Simulation summary

## Mn5Si3B (P63/mcm), (11-22) surface
RPBE results
remark: on (11−22), next to Mn and Si
RPBE energy barrier for dissociative chemisorption of CO(g): 0.82 eV
RPBE energy barrier for CO dissociation from the molecularly adsorbed state: 2.30 eV
transition-state energy ETS for dissociative adsorption of CO with the RPBE functional: 0.82 eV

## CdTe (P4/nmm)
r2SCAN+rVV10 results
crystallographic density Dx: 6.41 g/cm^3
decomposition energy (negative if stable): 112 meV/atom
cohesive energy per atom: 2.32 eV atom⁻¹
experiment: CdTe (F-43m): cohesive energy = 2.06 eV per atom (heats of formation); CdTe (sphalerite, F-43m): density = 5.8569 g/cm³ (298 K, X-ray density)

## K3(N3)S (Pnma, orthorhombic)
r2SCAN+rVV10 results
total magnetic moment per atom: 0.0 Bohr magnetons per atom

## Co2ZrGe (P63/mmc, hexagonal)
r2SCAN meta-GGA results
E_form: -0.4 eV atom⁻¹

## Cs12Ag5BiCuV5Te24(031) surface (F222, orthorhombic)
r2SCAN+rVV10 results
surface energy per unit area: 0.2 J/m²

## corundum iridium(III) oxide
r2SCAN meta-GGA results
shear modulus: 103 GPa
Young's modulus E: 273 GPa

## Sr4Mg3NiO4 (P-4m2, tetragonal)
r2SCAN+rVV10 results
total magnetic moment per atom: 0.0 Bohr magnetons per atom

## Ga2S3 (gallium(III) sulfide) (P-3c1, trigonal)
r2SCAN+rVV10 results
smallest splitting between the lowest and next conduction bands near the conduction band minimum: 0.29 eV
lightest principal electron mass: 0.35 m_0
electron effective mass in the heaviest direction: 0.49 m_0
splitting between the spin-up and spin-down conduction band minima: 0.00 eV
splitting between the lowest and next conduction bands at the conduction band minimum: 0.37 eV
minimum splitting between the top two valence bands near the VBM: 0.00 eV

## Sr5Ru3H16 (R3m, rhombohedral), neutral Ru monovacancy, Ru-rich
r2SCAN meta-GGA results
defect formation energy: 0.6 eV

## PdV2O6(11-1) surface (C2/c, monoclinic)
r2SCAN+U+rVV10 results
remark: perhaps lowered by a distortion
surface energy per unit area: 0.7 J/m²

## Ti3W2C4N (Pmma, orthorhombic)
r2SCAN meta-GGA results
crystallographic density Dx: 9.50 g/cm^3
decomposition energy (negative if stable): 3 meV/atom
cohesive energy per atom: 7.40 eV atom⁻¹
DOS at the Fermi level: 0.29 per eV per atom

## pyrochlore yttrium hafnate (Fd-3m, cubic)
r2SCAN meta-GGA results
EST(h⁺): 0.60 eV
self-trapped hole level depth: 1.90 eV

## 413 MAX phase AlTi4N3
DFT (PBEsol) results
E_form: -1.6 eV atom⁻¹

## ordered CaGe0.25Si0.75 (Pmm2, orthorhombic)
r2SCAN meta-GGA results
mean atomic volume: 24 Å^3/atom

## Cu2ZnSnSe4 (CZTSe) (I-42m, tetragonal)
HSE06 hybrid DFT results
E_form: -0.5 eV atom⁻¹
experiment: Cu2ZnSnSe4 (I-4): formation enthalpy = -392 kJ/mol (calorimetry of direct synthesis from the elements)

## SnTa3S6 (P6322)
r2SCAN+rVV10 results
computed E_gap: 0.0 eV

## Pt2AlGe(110) surface (Pmc21, orthorhombic), slab: large
BEEF-vdW, on RPBE's structures results
O adsorption energy (BEEF-vdW): 0.17 eV
ΔE_CO* (BEEF-vdW): -0.66 eV
BEEF-vdW adsorption energy difference E_ads(O) − E_ads(CO): 0.83 eV

## In2AlSb3 (Cmc21, orthorhombic)
r2SCAN+rVV10 results
total magnetic moment per atom: 0.0 Bohr magnetons per atom

## Li11AuMo6O24 (P1), (1-10) surface
r2SCAN meta-GGA results
surface energy per unit area: 0.4 J/m²

## CsTe4 (P21/c, monoclinic)
r2SCAN+rVV10 results
E_form: -0.4 eV atom⁻¹

## Hg2Au11In11Se24 (P2, monoclinic)
HSEsol results
bandgap calculated with spin–orbit coupling (SOC): 1.90 eV
crystallographic density Dx: 7.07 g/cm^3
decomposition energy (negative if stable): 21 meV/atom

## Mn7Ni8Al5 (P4/mmm)
r2SCAN meta-GGA results
E_form: -0.4 eV atom⁻¹

## Cd2Sb2AsI (C2/c, monoclinic)
r2SCAN+rVV10 results
total magnetic moment per atom: 0.0 Bohr magnetons per atom

## NaLi3Ti4B12 (R-3m, rhombohedral)
r2SCAN meta-GGA results
B0: 75 GPa